Task: estimate the PBE0 result for tetragonal zircon bismuth orthovanadate (space group I4$_{1}$/amd, #141) (-0.8% uniaxial strain along [100]).
Answer: volume 14.2 Å³/atom
Measurements on unstrained BiVO4 (I41/amd) find a volume of 14.63 Å³/atom (diffraction).

Task: estimate the DFT (LDA) result for lanthanum copper oxytelluride (space group P4/nmm, #129).
Answer: volume 19.0 Å³/atom

Q: What does DFT (r2SCAN) give for the Y-Cu-Ag-Zn compound YCu$_{2}$Ag$_{2}$Zn$_{2}$ (space group Imm2, #44)?
A: The volume is 16.3 Å³/atom.

Task: estimate the PET-OMAD-S (machine-learned potential) result for Mg$_{2}$CaNAs (space group P4/mmm, #123).
Answer: volume 16.9 Å³/atom

Q: What does PET-OMat-S (machine-learned potential) give for Na2MnSnI6 (space group R3)?
A: The volume is 38.3 Å³/atom.

Task: estimate the r2SCAN0+SOC result for ZrNaAsO$_{5}$ (space group C2/c, #15).
Answer: volume 13.4 Å³/atom

Task: estimate the HISS+SOC result for Y$_{4}$GaAs$_{5}$ (yttrium gallium arsenide) (space group Imm2, #44).
Answer: volume 31.3 Å³/atom

Q: What does GFN1-xTB (tight binding) give for Si3CGe2 (space group I-4m2) (-3.6% uniaxial strain along [110])?
A: The volume is 18.1 Å³/atom.

Q: What does MACE-MPA-0+D3(BJ) (machine-learned potential) give for 3R-gallium(II) selenide (+1.6% uniaxial strain along [1-100])?
A: The volume is 24.8 Å³/atom.
Experiment gives unstrained GaSe (P63/mmc) a volume of 24.13 Å³/atom (diffraction).

Q: What does hybrid DFT (HSE06) give for In4As3P (space group Cm)?
A: The volume is 27.8 Å³/atom.

Task: estimate the DFT-PBEsol result for Sn$_{3}$CSi$_{2}$ (space group Imm2, #44).
Answer: volume 23.0 Å³/atom

Task: estimate the DFT-PBEsol result for GaIn$_{5}$As$_{2}$Sb$_{4}$ (space group C2, #5).
Answer: volume 31.3 Å³/atom

Task: estimate the DFT (r2SCAN) result for the Ta-Nb-Al compound Ta$_{3}$NbAl$_{4}$ (space group Pm, #6).
Answer: volume 16.6 Å³/atom

Task: estimate the HSE06+D3(BJ) result for Pt$_{2}$Ti$_{2}$S$_{6}$TeSe (space group Cm, #8).
Answer: volume 19.0 Å³/atom

Task: estimate the DFT (r2SCAN) result for BSi$_{2}$As (space group I$\bar{4}$2d, #122) (+1.5% biaxial strain in the (001) plane).
Answer: volume 16.6 Å³/atom

Q: What does AM05 give for TiHfN$_{2}$S (space group I4mm, #107) (-0.5% biaxial strain in the (001) plane)?
A: The volume is 18.0 Å³/atom.

Task: estimate the SOGGA result for the Au-Cu-Zn compound Au$_{2}$CuZn (space group P4/mmm, #123).
Answer: volume 14.5 Å³/atom

Task: estimate the DFT (r2SCAN) result for aluminium monoxycarbide (space group R$\bar{3}$m, #166) (at 3 GPa).
Answer: volume 9.7 Å³/atom

Q: What does DFT-PBEsol give for CdZn3SeTe3 (space group Amm2) (+1% biaxial strain in the (010) plane)?
A: The volume is 28.3 Å³/atom.

Task: estimate the MACE-MPA-0 (machine-learned potential) result for LiLa$_{2}$NbO$_{6}$ (lithium lanthanum niobium oxide) (space group P2$_{1}$/c, #14) (-1% biaxial strain in the (001) plane).
Answer: volume 13.2 Å³/atom

Task: estimate the optB88-vdW result for Cs2HfCl4Br2 (space group I4/mmm).
Answer: volume 32.4 Å³/atom

Q: What does Stillinger-Weber (force field) give for ZnHgSSe (space group P3m1, #156) (+1% biaxial strain in the (0001) plane)?
A: The volume is 24.0 Å³/atom.

Q: What does Stillinger-Weber (force field) give for Zn$_{5}$CdSe$_{3}$Te$_{3}$ (space group P3m1, #156)?
A: The volume is 26.3 Å³/atom.

Task: estimate the optPBE-vdW result for HgCd$_{2}$Mg$_{2}$SeTe$_{4}$ (space group Cm, #8).
Answer: volume 34.5 Å³/atom

Q: What does HISS give for Ca$_{3}$LaFe$_{4}$C$_{4}$ (calcium lanthanum iron carbide) (space group I4mm, #107) (-1.5% biaxial strain in the (100) plane)?
A: The volume is 15.9 Å³/atom.

Q: What does DFT (r2SCAN) give for InB$_{4}$NAs$_{4}$ (space group R3m, #160) (+1.2% biaxial strain in the (10-10) plane)?
A: The volume is 14.5 Å³/atom.

Q: What does hybrid DFT (HSE06) give for CsCdBiCl6 (space group P312)?
A: The volume is 36.9 Å³/atom.

Q: What does Stillinger-Weber (force field) give for Hg$_{4}$CdSeTe$_{4}$ (space group R3m, #160) (+1.5% biaxial strain in the (11-20) plane)?
A: The volume is 33.1 Å³/atom.

Q: What does DFT-PBEsol give for the Cs-Sr-Cd-Bi compound Cs$_{2}$SrCdBi$_{2}$ (space group P$\bar{4}$m2, #115)?
A: The volume is 41.8 Å³/atom.

Task: estimate the MS-PBEl result for MoPt (space group Pmma) (-2.4% biaxial strain in the (010) plane).
Answer: volume 14.5 Å³/atom

Q: What does DFT-PBEsol give for InGaAs2 (space group Pmm2)?
A: The volume is 20.6 Å³/atom.

Task: estimate the DFT-PBEsol result for the Ir-Cu-Ni compound Ir$_{2}$CuNi (space group I$\bar{4}$m2, #119).
Answer: volume 12.5 Å³/atom